r2SCAN meta-GGA predicts that Li$_2$CuNiO$_4$ [I-4m2] has a net magnetic moment μ of 0.00 μB/atom.

r2SCAN+U predicts that Li$_2$CoO$_3$ [Fdd2] has a maximum magnetic moment on an individual atom of 0.95 μB, a μ$_{0M}$ of 0.00 T and an E(lowest non-FM order) − E(FM) of -5.4 meV per magnetic atom.

r2SCAN meta-GGA gives LaPt$_2$ [P6/mmm] a formation energy per atom of -1.09 eV atom⁻¹.

r2SCAN meta-GGA gives LiAgMnTe$_2$ [P-42m] a formation energy per atom of -0.53 eV atom⁻¹.

r2SCAN meta-GGA predicts that FeReN$_2$ [P-6m2] has a maximum magnetic moment on an individual atom of 2.94 μB, a μ$_{0M}$ of 0.84 T and an absolute spin polarisation at the Fermi level of 55 %.

r2SCAN+rVV10 gives Cs$_2$HgPb [P6$_3$/mmc] a mean atomic volume of 43.9 Å³/atom.

As measured, MnCr2O4 (Fd-3m) has a density of 4.97 g/cm³ (spinel). r2SCAN+U gives MnCr$_2$O$_4$ [Fd-3m] a mass per unit volume of 4.91 g/cm3.

r2SCAN meta-GGA gives K3PdO2 [C2/m] a mean atomic volume of 21.8 Å³/atom.

r2SCAN meta-GGA predicts that NaMn(CN)$_3$ [R-3] has a formation energy per atom of -0.14 eV atom⁻¹.

As measured, SbAsO3 (P21/c) has a volume of 16.33 Å³/atom (diffraction). DFT (PBE) predicts that SbAsO$_3$ [F-43m] has a mean atomic volume of 20.2 Å³/atom.

r2SCAN meta-GGA predicts that MoCr$_3$Si$_8$ [P4/mmm] has a net magnetic moment μ of 0.00 μB/atom.

Experiment gives SrCuO2 (Cmcm) a density of 5.32 g/cm³ (single crystal, X-ray density). DFT (PBE) predicts that infinite-layer SrCuO$_2$ has a mass per unit volume of 5.60 g/cm3, an E$_{coh}$ per atom of 4.55 eV atom⁻¹ and a DOS at E$_F$ of 0.18 per eV per atom.

r2SCAN+rVV10 gives FeBrCl$_2$ [Pnnm] a mean atomic volume of 22.6 Å³/atom.

r2SCAN+U predicts that CsMnF$_4$ [P-62m] has a mass per unit volume of 4.18 g/cm3.

r2SCAN+U+rVV10 predicts that ScVCl4 [P2/c] has a mean atomic volume of 22.4 Å³/atom.

r2SCAN meta-GGA predicts that LaB$_2$O$_4$Cl [C2] (gap: HSE06, wavelength: 589, thickness: 500) has a calculated Kane energy at the minimum direct band gap of 0.00 eV.

DFT (PBE) gives LaOS [I4/mmm] a calculated smallest direct gap of 1.80 eV.

r2SCAN+rVV10 predicts that Cu$_2$IO$_6$ [C2/c] has a mass per unit volume of 6.00 g/cm3 and an E$_{coh}$ per atom of 3.43 eV atom⁻¹.

r2SCAN meta-GGA gives Sr$_2$BC$_2$N$_2$(CN) [P1] a mass per unit volume of 2.80 g/cm3, an energy above the convex hull of competing phases of 437 meV/atom and an E$_{coh}$ per atom of 5.65 eV atom⁻¹.

In the lab, EuTe (Fm-3m) shows a bulk modulus of 40 GPa. r2SCAN meta-GGA predicts that rock-salt EuTe [Fm-3m] has a compression modulus of 35 GPa.

r2SCAN meta-GGA gives Na$_2$CuAu$_3$ [R-3m] a mass per unit volume of 10.39 g/cm3, an energy above the convex hull of competing phases of -11 meV/atom, an E$_{coh}$ per atom of 3.04 eV atom⁻¹ and a DOS at E$_F$ of 0.24 per eV per atom.

r2SCAN+rVV10 predicts that ordered TlI$_{0.5}$Br$_{0.5}$ [Fm-3m] has a mass per unit volume of 7.57 g/cm3, an energy above the convex hull of competing phases of 16 meV/atom and an E$_{coh}$ per atom of 2.73 eV atom⁻¹.

r2SCAN+rVV10 predicts that scheelite-type BaWO4 [I41/a] has a mean atomic volume of 16.5 Å³/atom.

DFT (PBE) gives Co$_2$Hf$_2$Ta$_2$O$_{11}$ [P-1] a calculated smallest direct gap of 0.60 eV.

r2SCAN+rVV10 predicts that Y$_3$SiTe$_6$ [P-1] has a formation energy per atom of -1.28 eV atom⁻¹.

r2SCAN meta-GGA predicts that Cs$_2$SnI$_3$Cl$_3$ [R3m] has a net magnetic moment μ of 0.00 μB/atom.

PBEsol+DMFT at 600 K, paramagnetic predicts that Li$_3$FeN$_2$ [Ibam] (double counting: following, kelvin: 600) has an energy gap from paramagnetic DMFT of 0.6 eV, a largest dynamically screened local magnetic moment along a single axis in the paramagnetic phase (DMFT) of 4.2 μB and a largest instantaneous local magnetic moment along one axis from DMFT of 4.24 μB.

r2SCAN+U predicts that SrMnCl4 [I41/a] has a pressure increase per kelvin at constant volume and 300 K from r2SCAN+U of 1.53 MPa/K.

r2SCAN meta-GGA gives NaLaNi2O6 [P3m1] a mass per unit volume of 5.39 g/cm3, an energy above the convex hull of competing phases of 46 meV/atom and an E$_{coh}$ per atom of 4.91 eV atom⁻¹.

DFT (PBE) predicts that Cs$_2$SiTe$_3$ [C2/m] has a calculated bandgap of 1.10 eV.

r2SCAN meta-GGA predicts that RbCuC$_2$ [P4/mmm] has an optical dielectric constant calculated with r2SCAN of 3.62.

r2SCAN meta-GGA gives BaRuSbF [P4/mmm] a mean atomic volume of 22.9 Å³/atom.